First-principles data

SrCa2O3 [P-3m1, #164] / LDA / calculated E_gap 3.29 eV
Cu4PtAl5 [P4/mmm, #123] / HSE06 (remark: without LO-TO splitting) / highest Γ-point phonon frequency 349 cm^-1
Cs4Au2HCl [P2/m, #10] / HISS / bulk elastic modulus 10 GPa
LiAlSe2 [I4/mcm, #140] / GW (G₀W₀@HSE06) / calculated E_gap 3.83 eV [measured: LiAlSe2 (Pna21): band gap 3.6 eV (powder, optical band gap)]
RuAlCl6 [R-3m, #166], [0001] axis strained uniaxially by -1% / rVV10 (remark: not the ground state) / largest local magnetic moment (spin contribution) 0.737 μB / energy relative to the unstrained structure 0.574 meV atom⁻¹ / longitudinal stress in uniaxial tension (+) or compression (−) -0.611 GPa
In7Pb2 [P-31m, #162] / vdW-DF-C09 (remark: without LO-TO splitting) / highest Γ-point phonon frequency 107 cm^-1
K2NaIrH6 [Fm-3m, #225], +0.8% isotropic strain within the (110) plane / LDA / average volume per atom 12.3 Å³ per atom
Ba2CaSeO6 [Fm-3m, #225] / HSE06 / ΔEf -2.20 eV atom⁻¹